Simulation summary

Calculations on hexagonal Co2Ta9S6 in #189 with PBE yield a volume per atom of 18.0 Å³ per atom.

Calculations on a (0001) slab of trigonal tellurium in #152 (13.9 Å film) with PBE yield a ⟨dNN⟩ of 2.808 Å, a slab thickness between the outermost nuclei of 11.11 Å and a shortest interatomic distance of 2.731 Å.

With PBE, we obtain for Pd substituting for Ni in NiCuZn2 in Pmmm (under -2.4% of biaxial strain in the (010) plane ({001} on the underlying tetragonal axes), 1 in 8) an electronic density of states near the Fermi level (within about 0.4 eV) of 0.375 states/eV per atom.

With PBEsol, we obtain for a (11-20) slab of hexagonal tungsten phosphide in #187 (9.6 Å film) an electronic density of states near the Fermi level (within about 0.2 eV) of 0.729 states/eV per atom.

With PET-OMat-S (machine-learned potential), we obtain for Nb3AsP2 in Cm a Voigt–Reuss–Hill shear modulus of 98.60 GPa, a VRH Young's modulus of 249.0 GPa and an isotropic Poisson ratio (VRH) of 0.263.

Calculations on a (010) slab of orthorhombic MoW5 in #65 (6.8 Å film) with LDA yield a work function of 5.13 eV.

Calculations on a (001) slab of m-hafnia (7.9 Å film) with PBE yield an IP of 7.18 eV.

Calculations on a Zn-for-Si substitution (next to 6 Ni and 3 Pd) in trigonal NiPdSi in #157 (1 in 9) with r²SCAN yield an a of 6.050 Å, a cell parameter along the c axis of 3.568 Å, a mean distance between the dopant and its 9 nearest neighbours of 2.438 Å and a change in average atomic volume of 0.853 %.

Calculations on the (11-20) surface of Ge3C in P3m1 (3.6 Å film) with revPBE+D3(BJ) yield an electronic density of states near the Fermi level (within about 0.2 eV) of 0.434 states/eV per atom.

Calculations on a (100) slab of tetragonal indium in #139 (3.8 Å film) with r²SCAN yield a ⟨dNN⟩ of 3.132 Å, a slab thickness between the outermost nuclei of 1.712 Å and a shortest interatomic distance of 3.132 Å.

Calculations on a neutral N monovacancy (site 2 of 2) in beta-silicon nitride (28-atom cell, N-rich) with PET-OMat-S (machine-learned potential) yield an E_form of 4.96 eV.

Calculations on a sheet of YCl3 in C2/m (1 layer) with HSE06@PBE yield an IP of 9.36 eV.

Calculations on orthorhombic HfTi2CN2 in #44 with SevenNet-0 (machine-learned potential) yield a Voigt–Reuss–Hill shear modulus of 136.3 GPa, a VRH Young's modulus of 348.9 GPa, an isotropic Poisson ratio (VRH) of 0.280, a longitudinal wave speed cL in a polycrystal of 7.371 km/s, a vt (polycrystal) of 4.075 km/s and a Debye temperature ΘD from the average sound velocity of 615.4 K.

With PBE, we obtain for a (10-10) slab of hexagonal Re2C in #194 (7.4 Å film) a specific surface energy of 3.52 J/m^2.

Calculations on Pb substituting for Bi in SnBiSbTe4 in R3m (1 in 4) with rev-vdW-DF2 yield an a of 4.387 Å, a cell parameter along the c axis of 41.74 Å, a mean distance between the dopant and its 6 nearest neighbours of 3.219 Å and a change in average atomic volume of -0.680 %.

With PBEsol, we obtain for the (001) surface of MnFe2Co2 in Immm (12.3 Å film) (remark: doubtful) a specific surface energy of 3.02 J/m^2.

Calculations on a neutral N self-interstitial in cubic boron nitride in #216 (32-atom cell) with PBE yield a maximum host-atom displacement of 0.620 Å.

With r²SCAN, we obtain for orthorhombic Al2InP3 in #44 an a of 3.962 Å, a lattice constant b of 11.89 Å, a cell parameter along the c axis of 5.614 Å, a density ρ of 3.286 g cm⁻³, a ⟨dNN⟩ of 2.392 Å and a shortest interatomic distance of 2.361 Å.

When SrHfO3 (Pnma) is measured, the band gap is 6.1 eV (film, spectroscopic ellipsometry). With r²SCAN, we obtain for a neutral Sr vacancy in SrHfO3 in Pnma (40-atom cell) a calculated maximum gap around the Fermi energy of 4.627 eV and a calculated E_gap (HOMO-LUMO) of 0.000 eV.

Calculations on monoclinic Mo4S3Te2Se3 in #6 with LDA yield a volume per atom of 20.1 Å³ per atom.

With r2SCAN+rVV10, we obtain for monoclinic MoZrSe2Te2 in #6 a volume per atom of 25.0 Å³ per atom.

With PBEsol, we obtain for tetragonal ordered CdTe0.5S0.5 in #123 an electronic density of states near the Fermi level (within about 0.4 eV) of 0.230 states/eV per atom and an energy relative to the composition-weighted average of CdTe and CdS in their Fm-3m forms of 93.06 meV/atom.

With PW91, we obtain for neutral Hf on the Mo site in hexagonal MoHfN2 in #187 (36-atom cell) an electronic density of states near the Fermi level (within about 0.4 eV) of 0.473 states/eV per atom.

Calculations on monoclinic ordered W0.5Mo0.5S2 in #8 with LDA yield a ΔHf of -1.15 eV/atom.